Calculated properties

formula; space group; system; theory; V/N [A^3/atom]; experiment
OsSi2W5; P4mm, No. 99; -; DFT-LDA; 14.4; -
Pr2O2Te; I4/mmm; -; r²SCAN; 21.9; volume = 21.16 Å³/atom (diffraction)
C18Nb13Yb6; R-3, No. 148; -; r²SCAN; 12.3; -
Po2S11Se11W12; P31m, No. 157; -; r2SCAN+D4; 20.3; -
Ag3Ge8InNa20Se28; P1, No. 1; -; HSEsol; 25.4; -
Ba2ISb7; P213, No. 198; -; r²SCAN; 38.0; -
Bi2O7Th2; Fd-3m, No. 227; -; r²SCAN; 15.7; -
Ba5BeTa24O66; P1; -; r²SCAN; 13.3; -
S4TaTl3; I-43m, No. 217; -; r2SCAN+rVV10; 28.1; volume = 28.20 Å³/atom (diffraction)
CsN5Zr4; R-3m, No. 166; -; r2SCAN+rVV10; 14.0; -
Cu16Gd7O32Ta; P1, No. 1; -; r2SCAN+U; 11.2; -
Cu3TiTa3O11; R-3c; -; r2SCAN+U; 11.4; -
Al3As5Ba3; R-3c, No. 167; -; r2SCAN+rVV10; 29.1; volume = 29.11 Å³/atom (200 K, diffraction)
As32Ge15Pb2Zn15; P-4, No. 81; spin polarization neglected; HSE; 23.6; -
CsLaMgTe3; Cmcm, No. 63; -; r²SCAN; 41.3; -
MgSnO3; R3c; -; r2SCAN+rVV10; 11.0; -
ZnHf(BO3)2; R-3; -; HSE; 9.9; -
InLiMg2Te4; I-42m, No. 121; -; r2SCAN+rVV10; 33.1; -
HfO4Pb2; I4/mmm, No. 139; -; r²SCAN; 16.6; -
Ca2Cs3F7; I4/mmm, No. 139; -; r2SCAN+rVV10; 19.8; -
Cl3Nb2Se4Sn2; R3, No. 146; -; optB86b-vdW; 26.5; -
Ni2OsTa; Cmcm, No. 63; -; r²SCAN; 13.0; -
pentavanadium octasulfide; P2/m, No. 10; -; r²SCAN; 18.6; -
C7Ta2Ti6; Fm-3m, No. 225; -; r²SCAN; 11.1; -
AlLiMgO3; P3112, No. 151; -; r²SCAN; 8.3; -
CuNSZr; R-3m, No. 166; -; r²SCAN; 14.2; -
Ga2O8Zn5; R3m, No. 160; -; r²SCAN; 11.2; -
LaAgTa2O7; P4122; -; r²SCAN; 13.4; -
NbTe4Zr; Cmcm, No. 63; -; r2SCAN+D4; 29.6; -
RuTa3; Immm, No. 71; -; r²SCAN; 16.8; -
CuNi2Rh; P4/mmm, No. 123; -; r²SCAN; 11.7; -
NaPd4Si4Sr; P4/mmm, No. 123; -; r²SCAN; 17.8; -